{"formula": "TaNb3S8", "sg": "R3m", "xc": "LDA", "atomic volume [Å³ per atom]": 18.1}
{"formula": "ordered Sn₀.₈₇₅Si₀.₁₂₅", "sg": "P3m1", "case": "(0001) in-plane biaxial strain of -0.75%", "xc": "SevenNet-0 (machine-learned potential)", "atomic volume [Å³ per atom]": 33.9}
{"formula": "barium copper nickel antimonide (BaCuNiSb₂)", "sg": "I-4m2", "xc": "MACE-MPA-0 (machine-learned potential)", "atomic volume [Å³ per atom]": 23.8}
{"formula": "CdZn₃S₃Se", "sg": "Cm", "case": "(001) in-plane biaxial strain of +0.8%", "xc": "PBE", "atomic volume [Å³ per atom]": 22.6}
{"formula": "MnZnTiO4", "sg": "Imma", "case": "+0.75% uniaxial strain along [001]", "xc": "rigid-ion Morse (force field)", "atomic volume [Å³ per atom]": 11.3}
{"formula": "Ba2ZrTaO6", "sg": "P4/mmm", "case": "+1% uniaxial strain along [100]", "xc": "MACE-MPA-0 (machine-learned potential)", "atomic volume [Å³ per atom]": 14.8}
{"formula": "ZrGa3", "sg": "Pm-3m", "xc": "PBEsol", "atomic volume [Å³ per atom]": 16.8, "measured": "ZrGa3 (I4/mmm): volume = 17.21 Å³/atom (diffraction)"}
{"formula": "monoclinic Ga₂S₃", "xc": "PBEsol", "atomic volume [Å³ per atom]": 21.2, "measured": "volume = 21.34 Å³/atom (294 K, diffraction)"}
{"formula": "Ba3PbNb2O9", "sg": "P63/mmc", "case": "-0.5% biaxial strain in the (0001) plane", "xc": "PET-OMAD-S (machine-learned potential)", "atomic volume [Å³ per atom]": 16.4}
{"formula": "ordered ZrS₁.₅Se₀.₅", "sg": "P3m1", "xc": "rev-vdW-DF2", "atomic volume [Å³ per atom]": 23.4}
{"formula": "copper cadmium scandium oxide (CuCdScO₃)", "sg": "P3m1", "case": "under 8 GPa", "xc": "PBEsol", "atomic volume [Å³ per atom]": 10.9}
{"formula": "In2Cd3SnO8", "sg": "Cm", "xc": "LDA", "atomic volume [Å³ per atom]": 14.0}
{"formula": "CaAg3", "sg": "I4/mmm", "xc": "PET-MAD-S 1.6 (machine-learned potential)", "atomic volume [Å³ per atom]": 20.3}
{"formula": "PbSi₄C₇", "sg": "P-6", "case": "under 1 GPa", "xc": "PET-OMat-S+D3(BJ) (machine-learned potential)", "atomic volume [Å³ per atom]": 12.8}
{"formula": "gallium titanium oxide (Ga₂TiO₅)", "sg": "C2/c", "case": "+1.6% uniaxial strain parallel to [010]", "xc": "PBE", "atomic volume [Å³ per atom]": 10.6}
{"formula": "MgScTe₂I", "sg": "I-4m2", "xc": "PET-MAD-S 1.6+D3(BJ) (machine-learned potential)", "atomic volume [Å³ per atom]": 34.2}